Measurements on PbSe (Fm-3m) find a volume of 28.67 Å³/atom (298 K, diffraction). GFN1-xTB (tight binding) predicts that PbSe in Cmcm (remark: doubtful: it relaxed to a cell whose proportions differ from the given one's by over 8%) has a mean atomic volume of 26.0 Å³/atom.

r2SCAN gives Cd₅HgS₃Te₃ in No. 156 ((112̄0) plane strained biaxially by +2%) a strain energy of 4.495 meV/atom and an average in-plane stress (tensile positive) of 1.353 GPa.

PBE gives an isolated sheet of SSeTi an E_f of -1.22 eV/atom.

rev-vdW-DF2 gives GeSb₈Se₁₄Sn in No. 10 an E_f of -0.29 eV/atom.

AM05 gives HgPbSSe in No. 123 an E_f of -0.25 eV/atom.

PET-OMAD-S (machine-learned potential) gives AsBIn₂P₂ in No. 44 (remark: without LO-TO splitting) a highest-frequency Γ mode without LO–TO splitting of 697 cm^-1.

PET-MAD-S 1.6 (machine-learned potential) gives HfMoN2 in P-6m2 (-2% biaxial strain in the (0001) plane) a mean atomic volume of 10.3 Å³/atom.

PBEsol predicts that Ge₃Hf₃N₈ in No. 6 (remark: doubtful) has a directional harmonic mean hole mass ⟨1/mh*⟩⁻¹ of 2.440 m₀.

PBEsol gives hexagonal close-packed iridium an average DOS within approximately ±0.2 eV of the Fermi level of 1.212 states/eV per atom.

SevenNet-0 (machine-learned potential) predicts that cubic diamond (carbon) (uniaxial strain ∥ [110]: -1%) has a strain energy of 1.249 meV/atom and a uniaxial stress σ (positive in tension) of -7.037 GPa.

PBE predicts that BiCeCu in No. 216 (keeping the CePdBi lattice) (remark: doubtful) has an average DOS within approximately ±0.2 eV of the Fermi level of 3.036 states/eV per atom.

PET-OMat-S (machine-learned potential) predicts that As₃In₄Sb in No. 25 has a mean atomic volume of 31.3 Å³/atom.

GLLB-SC gives potassium hexabromoselenate in No. 225 a computed minimum direct band gap of 3.260 eV.

r2SCAN+rVV10+SOC gives HgPbS₂ in No. 166 (remark: doubtful: it includes the strain energy of another functional's geometry) an E_f of -0.37 eV/atom.

GFN1-xTB (tight binding) gives C₆HfSi₅ in No. 156 (remark: without LO-TO splitting) a highest-frequency Γ mode without LO–TO splitting of 859 cm^-1.

PBEsol predicts that KMoS₂ in No. 2 (+2% [100] uniaxial strain, lateral dimensions fixed) (remark: doubtful) has a directional harmonic mean hole mass ⟨1/mh*⟩⁻¹ of 1.854 m₀.

PBE predicts that Hf₂O₈SiSn in No. 119 ((001) plane strained biaxially by +3%) has a mean atomic volume of 12.6 Å³/atom.

PBE gives a sheet of Ga2SeS (remark: doubtful) an electron affinity (EA) of 4.11 eV.

rev-vdW-DF2 gives tungsten trisulfide in No. 221 (ε_biax = +2.4% in the (111) plane, all other strains zero) (remark: doubtful) a minimum optical phonon frequency ω_min at the Γ point (imaginary modes negative) of -52.52 cm^-1.

PBEsol predicts that Mn₂PdPt in No. 47 has a cell length a of 2.756 Å, a b of 3.661 Å, a lattice parameter c of 5.516 Å, a volumetric mass density of 12.28 g/cc, a mean distance to the closest neighbouring atom of 2.672 Å and a d_min(Pt–first shell) of 2.669 Å.

Experiment gives CdO4Zn3 (alloy, P63mc) a band gap of 2.46 eV (film, near-band-edge luminescence). PBEsol gives CdO₄Zn₃ in No. 6 a computed energy band gap of 0.26 eV.

Experimentally, Si3N4 (amorphous) has a density of 3.1 g/cm³ (298 K). PBE predicts that willemite-II Si3N4 in I-43d has a volumetric mass density of 3.411 g/cc, a mean distance to the closest neighbouring atom of 1.756 Å, a cell length a of 6.488 Å and a mean distance d_avg of the 4 nearest atoms from the Si site of 1.756 Å.

PBEsol gives PtS₄Zr in No. 164 (remark: doubtful) a directional harmonic mean hole mass ⟨1/mh*⟩⁻¹ of 0.902 m₀.

PBEsol predicts that AlCdS₄Sb in No. 82 has a mean atomic volume of 24.6 Å³/atom.